| formula | symmetry | system | theory | remark | result | measured |
|---|---|---|---|---|---|---|
| Mo4GaS8 | F-43m | - | PBEsol | - | ΔEf -0.9 eV per atom | - |
| Ti3Ta3C4Si2 | P3m1, no. 156 | - | PBEsol | - | ΔEf -0.8 eV per atom | - |
| SnGe2Se3 | Cm, no. 8 | +1.6% biaxial strain in the (001) plane | HSE06@PBE | - | theoretical Eg (direct) 0.505 eV | - |
| Pd2Au2In3Sn | Amm2, no. 38 | +2.4% uniaxial strain along [001], other dimensions held | LDA | doubtful | ΔE vs. the undeformed cell 4.914 meV per atom | - |
| BaSrCoNiO5 | Pmmm, no. 47 | at 8 GPa | PBE+U | - | theoretical bandgap energy 0.0 eV | - |
| CsAgO | I4/mmm, no. 139 | started as I4/m | PBE | - | density 4.991 g/cc; avg. NN distance rNN 2.393 Å; cell length a 10.42 Å; c 6.298 Å; shortest interatomic distance involving Ag 2.071 Å | a = 10.243, c = 6.168 Å (diffraction); CsAgO (KAgO type, I-4): density = 5.26 g/cm³ (X-ray density) |
| Ga5P2As2Sb | Imm2, no. 44 | - | PBEsol | without LO-TO splitting | maximum zone-center phonon frequency (no LO-TO splitting) 345 1/cm | - |
| SnTaMoSe6 | P3m1, no. 156 | - | rev-vdW-DF2 | - | ΔEf -0.4 eV per atom | - |
| Ba3ZnP2O | P4/mmm, no. 123 | - | HSE06@PBE | - | theoretical bandgap energy 1.2 eV | - |
| MgZnSc4O8 | F-43m, no. 216 | - | rigid-ion Morse (force field) | without LO-TO splitting | maximum zone-center phonon frequency (no LO-TO splitting) 740 1/cm | - |
| Co2P | Fm-3m, no. 225 | - | PBE | - | volume per atom 12 Å³/atom | Co2P (Pnma): volume = 10.92 Å³/atom (diffraction) |
| Hf4NbN5 | I4/mmm, no. 139 | - | PET-MAD-S 1.6 (machine-learned potential) | - | bulk modulus B 232 GPa | - |